First-principles data

RaSrBr4 [R-3m], Y_Sr defect, 1 in 4
functional: TASK
net spin magnetisation per cell: 0.991 Bohr magnetons
maximum spin magnetic moment on a single atom: 0.801 Bohr magnetons

Ag3BrI2 [Imm2], (1 0 0) facet, 11.3 Å film
functional: HSEsol
calculated energy band gap: 2.57 eV

LaYGeSe [R3m]
functional: PBEsol
volume: 26.3 Å3/atom

CaSn2S3 [I4/mmm]
functional: HSE06
calculated widest gap in the density of states around E_F: 0.566 eV
calculated energy gap between occupied and unoccupied states: 0.566 eV

KNa2P [Fm-3m]
functional: PBEsol
volume: 22.9 Å3/atom

TiRhCoZn [F-43m]
functional: PBEsol
K_0: 208 GPa

TaRh, film, in (001) orientation,, about 11 Å thick ({0001} on the underlying hexagonal axes), with Co for the outermost Rh
functional: HSE06
vacuum work function: 4.38 eV

Cd2HgZn3Se6 [P3m1], neutral Zn_i defect, 36-atom cell, from the pure elements
functional: r2SCAN
ΔE_f: 2.15 eV

EuH2C2O6 [Amm2]
functional: PBEsol
unit cell dimension a: 4.860 Å
b-axis length: 15.26 Å
c-axis length: 7.857 Å
expt.: a = 4.807, b = 15.195, c = 7.894 Å (101 K, diffraction, on the paper's own axes)

HfCo2Ga [Fm-3m], neutral Ga vacancy, 32-atom cell
functional: HSE06
electronic DOS in a window of about ±0.4 eV centered on the Fermi energy: 0.588 states/eV per atom
spin polarization ratio near the Fermi energy: -42.08 %
net spin magnetisation per cell: 18.75 Bohr magnetons
maximum spin magnetic moment on a single atom: 1.607 Bohr magnetons

Ag3O4 (silver(II,III) oxide) [P21/c], (0 1 0) facet, 9.2 Å film
functional: LDA
remark: doubtful: it includes the strain energy of another functional's geometry
γ_surf: 1.28 J m⁻²

Sn4TeS7 [P3m1], sheet, 2 layers
functional: HSE06+D3
calculated minimum direct band gap: 1.331 eV

In4SnTe5 [I4/mmm]
functional: BEEF-vdW
electronic DOS in a window of about ±0.2 eV centered on the Fermi energy: 0.513 states/eV per atom

YPd2Sn, film, in (110) orientation,, about 7 Å thick, with Au for the outermost Pd
functional: TASK
electronic DOS in a window of about ±0.2 eV centered on the Fermi energy: 0.364 states/eV per atom

CaNi2Ga2 [I4/mmm], (1 0 0) facet, 8.1 Å film
functional: rMS-RPBEl
calculated energy band gap: 0.00 eV

chalcopyrite zinc tin arsenide, Se_As defect, 1 in 16
functional: HSE06
remark: doubtful: it includes the strain energy of another functional's geometry
substitution energy: 0.38 eV

Ba2LaTaO6 [C2/m]
functional: HSE06
calculated widest gap in the density of states around E_F: 5.110 eV
calculated energy gap between occupied and unoccupied states: 5.110 eV

Al4PAs3 [I-42m], Sb_P defect, 1 in 5
functional: vdW-DF3-opt2
substitution energy: 1.16 eV

CdZn5SeTe5 [P3m1], Sb_Se defect, 1 in 4
functional: LDA
remark: doubtful: it includes the strain energy of another functional's geometry
substitution energy: 2.01 eV

Ru6Pt [R-3m], (0001) facet, 15.4 Å film
functional: r2SCAN
vacuum work function: 5.07 eV

Mg2Nb16C9 [C2/m], close pair
functional: HSE06
electronic DOS in a window of about ±0.4 eV centered on the Fermi energy: 0.385 states/eV per atom

Cr3Ir [Pm-3n], W_Ir defect, 1 in 8
functional: PBEsol
electronic DOS in a window of about ±0.4 eV centered on the Fermi energy: 1.279 states/eV per atom

InSc3O6 [Cm], Zn substituting for Sc (site 1 of 3), 16.7% Zn
functional: HSEsol
calculated widest gap in the density of states around E_F: 3.962 eV
calculated energy gap between occupied and unoccupied states: 0.523 eV
net spin magnetisation per cell: 1 Bohr magnetons
maximum spin magnetic moment on a single atom: 0.249 Bohr magnetons

MgCdZn2Te4 [Pm], As_Te defect (next to 1 Cd, 2 Mg and 1 Zn), 6.25% As
functional: optPBE-vdW
remark: doubtful
net spin magnetisation per cell: 0.497 Bohr magnetons
maximum spin magnetic moment on a single atom: 0.079 Bohr magnetons

Ta3W2Mo [Pm], neutral Va_Mo defect, 36-atom cell, from the pure elements
functional: r2SCAN
ΔE_f: 4.11 eV

Ga2Al4N3P3 [Cm], Cd_Ga defect (4-fold site), 1 in 4
functional: r2SCAN+rVV10
remark: doubtful
substitution energy: 1.68 eV

Y8SiSe3S4 [R-3m], I_Se defect, 1 in 6
functional: r2SCAN+SOC
remark: doubtful: it includes the strain energy of another functional's geometry
substitution energy: 2.54 eV

CaMnFeGe2 [I-4m2], (1 0 0) facet, 7.7 Å film
functional: r2SCAN
magnetic moment: 0.94 μB/atom

Ba3HfTi2O9 [P-3m1], Sb substituting for Ti, 1 in 6
functional: r2SCAN+D3(BJ)
net spin magnetisation per cell: 1 Bohr magnetons
maximum spin magnetic moment on a single atom: 0.182 Bohr magnetons

LuO2 [C2/m], Se_O defect (next to 1 O), 1 in 16
functional: HSEsol
calculated widest gap in the density of states around E_F: 4.434 eV
calculated energy gap between occupied and unoccupied states: 4.434 eV

Ta2S3, (110) film, about 11 Å thick, with Mo for the outermost Ta
functional: PBEsol
electronic DOS in a window of about ±0.2 eV centered on the Fermi energy: 0.370 states/eV per atom
spin polarization ratio near the Fermi energy: 12.93 %
maximum spin magnetic moment on a single atom: 0.351 Bohr magnetons

Y4Ir2Pd [R-3m], (10-11) facet, 8.2 Å film
functional: rMS-RPBEl
electronic DOS in a window of about ±0.2 eV centered on the Fermi energy: 0.791 states/eV per atom